Calculated properties

Calculations on Al4Mn8Ta3Ti in #221 with BLYP (remark: doubtful: it includes the strain energy of another functional's geometry) yield a formation energy of -0.3 eV/atom.

With r2SCAN+D3(BJ), we obtain for GePTe2Zr2 in #115 a R(589 nm) of 41.50 %, a RI at 589 nm of 3.941, an optical extinction coefficient at a wavelength of 589 nm of 1.592, a RI at 193 nm of 1.550 and an optical extinction coefficient at a wavelength of 193 nm of 2.332.

With r2SCAN+D3(BJ), we obtain for C2H9N4Te4P in #9 (2.5 GPa) a me* of 1.40 m_0.

With DFT (r2SCAN), we obtain for ordered Hf0.5Zr0.5N in #59 a cell parameter a of 3.210 Å, a b-axis length of 4.549 Å, a c lattice constant of 6.457 Å, a density of 10.49 g/cm³ and an average nearest-neighbor distance ⟨dNN⟩ of 2.241 Å.

With PET-OMat-S (machine-learned potential), we obtain for MoPd4Au3 in I4/mmm an atomic volume of 16 Å³ per atom.

With hybrid DFT (HSE06), we obtain for CsNaO4Os in #82 (+2% strain along [001], no Poisson relaxation) a calculated energy band gap of 2.4 eV.

With MACE-MPA-0+D3(BJ) (machine-learned potential), we obtain for Ag2TeBr6 in R-3 a C44 of 6.44 GPa and a Voigt-Reuss-Hill Poisson ratio ν_VRH of 0.323.

Calculations on Al3Ga3N5As in P3m1 with DFT-PBEsol yield a D(E) averaged from about 0.4 eV below to about 0.4 eV above EF of 0.123 states/eV per atom.

With HSE12s, we obtain for PbMnWO6 in P312 (spins up-up-down-down) a calculated energy band gap of 1.9 eV.

With MACE-MPA-0+D3(BJ) (machine-learned potential), we obtain for OTl2 in #166 an atomic volume of 25 Å³ per atom. In experiments on it, the volume is 22.51 Å³/atom (diffraction).

Calculations on Ti2Ag in I4/mmm with DFT (r2SCAN) yield an atomic volume of 17 Å³ per atom.

With DFT (r2SCAN), we obtain for F2O6P2Si in #147 (remark: doubtful: it includes the strain energy of another functional's geometry) a formation energy of -2.7 eV/atom.

Calculations on LiNbRhTl in #216 with DFT (r2SCAN) yield a calculated energy band gap of 1.0 eV.

Calculations on C4Ta2TiV in #160 with PET-OMAD-S (machine-learned potential) yield a C44 of 204.2 GPa, a Voigt-Reuss-Hill Poisson ratio ν_VRH of 0.248, a longitudinal wave velocity of the polycrystalline aggregate of 7.034 km s⁻¹, a transverse wave speed cT in a polycrystalline solid of 4.074 km s⁻¹ and a ΘD (elastic) of 622.0 K.

With DFT (r2SCAN), we obtain for MoS8SnTi2 in #156 a D(E) averaged from about 0.4 eV below to about 0.4 eV above EF of 0.259 states/eV per atom.

Calculations on NbWZr10 in #2 with DFT (r2SCAN) yield an atomic volume of 22 Å³ per atom.